With HSE06@PBE, we obtain for zinc-blende CdTe (space group F-43m) (-0.5% biaxial strain in the (001) plane) a calculated direct gap Eg,dir of 1.442 eV. In experiments on unstrained CdTe (zincblende, F-43m), the band gap is 1.43 eV (298 K).

Calculations on GaAl2N3 (space group I4/mmm) (-2.25% biaxial strain in the (100) plane) with PBE0@PBE yield a calculated direct gap Eg,dir of 5.522 eV. Measurements on GaAl2N3 (alloy, P63mc) find a band gap of 4.87 eV (film, optical transmittance and reflectance).

Calculations on cubic InP (space group F-43m) (-1.5% uniaxial deformation along [111], cell otherwise fixed) with DFT (LDA) yield a calculated direct gap Eg,dir of 0.457 eV. In experiments on unstrained InP (zincblende, F-43m), the band gap is 1.42 eV.

With DFT-PBE, we obtain for perovskite KZnF3 (space group Pm-3m) a calculated direct gap Eg,dir of 5.267 eV.

Calculations on wurtzite ZnS (+1.5% (0001) biaxial strain) with HSE06@PBE yield a calculated direct gap Eg,dir of 3.402 eV. As measured, unstrained ZnS (2H, P63mc) has a band gap of 3.91 eV (2 K, gap at Gamma).

With HSE06@PBE, we obtain for B3N2P (space group I-4m2) a calculated direct gap Eg,dir of 2.502 eV.

With DFT (LDA), we obtain for BeZnS2 (space group R3m) a calculated direct gap Eg,dir of 3.104 eV.

With DFT-r2SCAN, we obtain for GaBP2 (space group P3m1) (+2% biaxial strain in the (0001) plane) a calculated direct gap Eg,dir of 1.096 eV.

With HSE06@PBE, we obtain for ordered Mg0.5Zn0.5O (space group P-4m2) a calculated direct gap Eg,dir of 3.741 eV. In the lab, Mg0.5Zn0.5O (alloy, P63mc) shows a band gap of 4.5 eV (film).

Calculations on CuAu-type In0.5Ga0.5P (under biaxial strain of +2% in the (001) plane, other dimensions fixed) with GW (G0W0 from PBE) yield a calculated direct gap Eg,dir of 1.349 eV. In experiments on unstrained In0.5Ga0.5P (alloy, F-43m), the band gap is 1.9 eV (298 K, direct, disordered, lattice-matched to GaAs, spectroscopic ellipsometry).

With PBEsol+D3(BJ)+U, we obtain for ordered ZnS0.5Te0.5 (space group P-4m2) (under biaxial strain of +3% in the (001) plane, other dimensions fixed) a calculated direct gap Eg,dir of 1.086 eV.

With GW (G0W0 from PBE), we obtain for zinc-blende GaAs (+1.5% (111) biaxial strain) a calculated direct gap Eg,dir of 0.627 eV. Experimentally, unstrained GaAs (F-43m) has a band gap of 1.42 eV (300 K, bulk).

Calculations on B1 RbH with r²SCAN+D3(BJ) yield a calculated direct gap Eg,dir of 3.306 eV. In experiments on it, the optical gap is 4.91 eV (at an unstated temperature, by optical transmission).

With HSE06@PBE, we obtain for NaSbF6 (space group Fm-3m) a calculated direct gap Eg,dir of 7.718 eV.

Calculations on calcite CaCO3 (space group R-3c) with DFT-PBEsol yield a calculated direct gap Eg,dir of 5.097 eV.

Calculations on ordered In0.25Al0.75P (space group P-4m2) with GW (G0W0 from PBEsol) yield a calculated direct gap Eg,dir of 2.193 eV.